* τ-Co<sub>23</sub>B<sub>6</sub>: r²SCAN compression modulus 233 GPa
* TlInS<sub>2</sub>-III: HSE06+D3 ΔE<sub>f</sub> -0.66 eV atom⁻¹
* ordered Bi<sub>2</sub>Te<sub>1.5</sub>S<sub>1.5</sub> (R3m): r2SCAN+D4 magnetic moment per atom 0.00 Bohr magnetons per atom
* hexagonal Ni<sub>3</sub>N, pH: 7: a Pourbaix diagram (r2SCAN, with tabulated energies of ions and oxides) aqueous decomposition free energy ΔG<sub>pbx</sub> at 1.23 V and pH 7 2.15 eV atom⁻¹, atomic fraction lost to dissolution or gas evolution at pH 7 and 1.23 V (excluding O and H) 100 %, volume of oxygen-bearing solid decomposition products relative to the original volume at 1.23 V and pH 7 0.0
* ordered Cd<sub>0.8</sub>Zn<sub>0.2</sub>Te (I-4): r2SCAN+rVV10 weighted surface energy of the Wulff shape 0.38 J/m², fraction of the Wulff shape covered by the predominant {hkl} family 67 %, flatness of the Wulff polyhedron 1, elongation of the Wulff shape 1.002, sphericity Ψ of the equilibrium particle shape 0.90, formation energy of a 5 nm nanoparticle -0.412 eV atom⁻¹
* Ti<sub>2</sub>Sn (P-62m): r²SCAN D<sub>calc</sub> 6.24 g/cm³, energy relative to the most stable decomposition products 89 meV atom⁻¹, cohesive energy of the solid 4.50 eV atom⁻¹, density of states at the Fermi energy 0.65 per eV per atom
* KCo<sub>2</sub>In<sub>9</sub> (P6/mmm): r2SCAN+rVV10 (remark: the magnetic order is undecided) magnetic moment per atom 0.00 Bohr magnetons per atom
* CuCdF<sub>4</sub> (101) surface (I4/mcm): r2SCAN+U+rVV10 γ<sub>surf</sub> 0.83 J/m²